Calculated properties

cubic titanium monocarbide by PBE => ρ 4.885 g/cc, mean NN distance 2.167 Å, unit-cell edge length a 4.334 Å, avg. NN distance at the Ti site (6 neighbors) 2.167 Å [experiment: density = 4.9 g/cm³ (cubic), a = 4.32 Å]